Simulation summary

Li2NbOsO6 [R3], -2.4% (0001) biaxial strain; LDA; DOS within ~0.2 eV of EF: 0.606 states/eV per atom; strain energy per atom: 8.627 meV/atom; mean in-plane stress σ∥ (positive = tensile): -5.476 GPa
TlI [Pm-3m], in the CsI lattice; GW (G₀W₀@LDA); calculated lowest direct band-gap energy E_dir: 3.457 eV; vs experiment: unstrained TlI (Cmcm): band gap = 2.8 eV
ordered In0.75Ga0.25N [Pmmm], P = 3 GPa; PBE+D3(BJ) (remark: doubtful); DOS within ~0.2 eV of EF: 0.264 states/eV per atom
cubic SrF2, -0.5% (110) biaxial strain; PBE; volume: 16.6 Å³ per atom; vs experiment: unstrained SrF2 (Fm-3m): volume = 16.26 Å³/atom (diffraction)
Sc4AlGaN6 [C2/m], +2.4% biaxial strain in the (001) plane, other dimensions held; PBEsol0; calculated electronic band gap: 2.40 eV
Sc3B2N5 [C2/m]; PBE; total DOS at the Fermi energy: 0.117 states/eV per atom
wurtzite ZnS [P63mc], started as wurtzite; LDA; volume: 18.7 Å³ per atom; vs experiment: volume = 19.81 Å³/atom (diffraction)
Pb5GeS4Se2 [C2/m]; SevenNet-l3i5 (machine-learned potential); volume: 26.9 Å³ per atom
Li2MnF5 [C2/c], +2% uniaxial strain along [010]; PBEsol (remark: not the ground state); cell length a: 9.921 angstrom; unit-cell parameter b: 5.058 angstrom; cell length c: 7.349 angstrom; ρ_calc: 3.199 g cm⁻³; mean NN distance: 1.879 angstrom; shortest F–neighbor distance in the first coordination shell: 1.843 angstrom; vs experiment: Li2MnF5 (C2/c): a = 10.016, b = 4.948, c = 7.408 Å (on the paper's own axes)
ordered AlP0.2As0.8 [R3m]; PBEsol; frequency of the lowest Γ-point optical mode (negative values denote imaginary frequencies): 51.77 cm⁻¹; ⟨ε∞⟩: 9.290; static refractive index n(0) averaged over directions: 3.048
Hf2RhGa [Pmmm]; PBEsol; DOS within ~0.2 eV of EF: 0.838 states/eV per atom; average electron speed at the Fermi level: 3.891 10⁵ m/s
Hf2Zr2C3N [R-3m]; PBEsol; DOS within ~0.2 eV of EF: 0.159 states/eV per atom
K2MgSnO4 [F-43m]; MACE-MPA-0 (machine-learned potential); frequency of the lowest Γ-point optical mode (negative values denote imaginary frequencies): -168.4 cm⁻¹
O3-NaCoO2, uniaxial strain ε = +2% along [1-100]; WC (remark: doubtful); hole effective mass mh* harmonically averaged over directions: 4.657 m₀
RbMoRuAs2 [I-4m2], uniaxial strain ε = +2.4% along [110]; AM05; DOS within ~0.2 eV of EF: 0.639 states/eV per atom
Al2NP [P3m1]; r²SCAN; formation energy from the elements: -0.84 eV per atom
ScYAl2O6 [Imm2]; PBE; ρ_calc: 4.673 g cm⁻³; mean NN distance: 1.952 angstrom; cell length a: 5.225 angstrom; unit-cell parameter b: 7.476 angstrom; cell length c: 5.164 angstrom; mean Sc-site bond distance (CN = 12): 2.628 angstrom
CsAu3PCl [P3m1]; r2SCAN+D3(BJ) (remark: doubtful: it relaxed to a cell whose proportions differ from the given one's by over 8%); formation energy from the elements: -0.42 eV per atom
ZrSSe [P3m1]; SevenNet-0+D3(BJ) (machine-learned potential); bulk modulus B0: 41 GPa
Cu2InGaO4 [P-3m1]; LDA; formation energy from the elements: -1.36 eV per atom
HfTi4C2N3 [R3m], -1% (0001) biaxial strain; PBEsol; calculated electronic band gap: 0.00 eV
As3Ga2AlN6 [Cm]; SevenNet-l3i5+D3(BJ) (machine-learned potential) (remark: without LO-TO splitting); top zone-centre optical mode: 824 cm⁻¹
MgCr2O4 [I41/amd]; PBEsol0; calculated electronic band gap: 5.17 eV; vs experiment: MgCr2O4 (Fd-3m): band gap = 2.98 eV (nanostructure)
GeSb2Se4 [I-4m2], P = 1 GPa; r²SCAN; volume: 25.7 Å³ per atom